At the r2SCAN0 level, LiSrBO$_{3}$ (P2$_{1}$/c, monoclinic) shows a theoretical bandgap of 7.40 eV. Measurements on LiSrBO3 (P21/c) find an optical gap of 5.81 eV (powder, sol-gel phosphor host, Gd-doped samples studied, diffuse reflectance).

At the PET-MAD (a learned potential that was trained on r2SCAN), at its own relaxed structure and not DFT's level, L12 PtCu$_{3}$ shows an E$_{form}$ of -0.16 eV/atom. In the lab, it shows a formation enthalpy of -43.2 kJ/mol.

According to r²SCAN, hexagonal WC has a shear modulus of a randomly oriented polycrystal of 297 GPa, an aggregate Young's modulus of 715 GPa, an effective isotropic Poisson ratio of 0.205, a c$_{11}$ of 737 GPa, a c$_{12}$ of 242 GPa and a c$_{13}$ of 175 GPa. Measurements on it find a shear modulus of 270 GPa (ceramic, typical value), a Young's modulus of 720 GPa (298 K), a Poisson's ratio of 0.22 (298 K), a C11 of 720 GPa (single crystal, ultrasonic pulse-echo), a C12 of 254 GPa (single crystal, ultrasonic pulse-echo) and a C13 of 267 GPa (single crystal).

According to r2SCAN0, BaV$_{2}$O$_{6}$·H$_{2}$O (P2$_{1}$2$_{1}$2$_{1}$, orthorhombic) has an average volume per atom of 13.4 Å³/atom.

At the r²SCAN level, Ni2MnGa (Fm-3m) shows a spin moment at the Ni site of 0.57 μ_B and a spin moment at the Mn site of 3.66 μ_B. Experiment gives Ni2MnGa (Fm-3m) an ordered moment of 0.24 μB (L2_1, for Ni, extrapolated to 0 K, polarised neutron scattering) and an ordered moment of 2.27 μB (for Mn, 230 K, Mn on Mn site).

At the PBE0 level, marcasite-type RuSb2 (Pnnm) shows a unit-cell parameter a of 5.940 angstrom, a cell parameter along the b axis of 6.677 angstrom and a unit cell dimension c of 3.178 angstrom. Experiment gives it a = 5.951, b = 6.674, c = 3.179 Å (X-ray diffraction, on the paper's own axes).

According to rVV10, rock-salt SrO (Fm-3m) has a shear modulus of a randomly oriented polycrystal of 58.1 GPa, an aggregate Young's modulus of 143 GPa, an effective isotropic Poisson ratio of 0.234, a c$_{11}$ of 177 GPa, a c$_{12}$ of 46.2 GPa and a c$_{13}$ of 46.2 GPa. Measurements on SrO (Fm-3m) find a shear modulus of 59.1 GPa (rock salt, single crystal, 298 K, Hill average from single-crystal constants, ultrasonic pulse), a Young's modulus of 142.3 GPa (300 K, Hill average of single-crystal elastic constants), a Poisson's ratio of 0.21 (cubic, polycrystal, 293 K), a C11 of 173 GPa (NaCl type, single crystal, 298 K) and a C12 of 43.5 GPa (cubic, single crystal, 300 K).

According to PBEsol, B2 HfRh has a spin moment at the Rh site of 0.00 μ_B.

According to r2SCAN+D3, Cu2MnIn (Fm-3m) has an average volume per atom of 14.4 Å³/atom. In the lab, Cu2MnIn (Fm-3m) shows a volume of 14.80 Å³/atom (diffraction).

According to PBE0, wolframite InTaO4 (P2/c) (on the r2SCAN structure) has a theoretical min. direct gap of 6.26 eV.

According to PBEsol, YNiSi$_{3}$ (Cmmm, orthorhombic) has a longitudinal sound velocity of 7.25 km s⁻¹, a shear sound velocity of 4.37 km s⁻¹ and a Debye temperature (Θ$_{D}$) of 571 K. Experiment gives it a Debye temperature of 466 K (orthorhombic Cmmm, single crystal, calorimetric, thermal relaxation calorimetry).

At the r²SCAN level, KIO$_{4}$ (I4$_{1}$/a, tetragonal) shows an ion-clamped dielectric constant of 2.64.